Calculated properties

| Crystal | Space group | Case | expt. | Functional | Remark | Result |
|---|---|---|---|---|---|---|
| orthorhombic GeSnSbCl | Amm2 | - | - | PBEsol | doubtful | lattice constant c 12.73 Å |
| Pb2GaNbO6 | P4/mmm | +0.5% biaxial strain in the (100) plane | - | PBEsol | - | lattice constant c 7.976 Å; density 8.868 g/cm³; mean distance to the nearest neighbour 2.111 Å; shortest distance from O to its first shell of neighbours 1.972 Å; longest distance from O to its first shell of neighbours 2.016 Å; strain normal to the (100) plane -0.343 % |
| stannite copper manganese tin sulfide | - | biaxial ε$_{∥}$ = +0.75%, (100) plane | unstrained Cu2MnSnS4 (I-42m): a = 5.548, c = 10.844 Å (single crystal, 293 K, single-crystal X-ray diffraction); unstrained Cu2MnSnS4 (tetragonal, I-42m): density 4.38 g/cm³ | PBE | - | lattice constant c 10.97 Å; density 4.285 g/cm³; mean distance to the nearest neighbour 2.352 Å; shortest distance from Cu to its first shell of neighbours 2.322 Å; longest distance from Cu to its first shell of neighbours 2.327 Å; strain normal to the (100) plane -1.006 % |
| Ge2Ga2Se5 | P-3m1 | - | - | rev-vdW-DF2 | doubtful | lattice constant c 15.69 Å |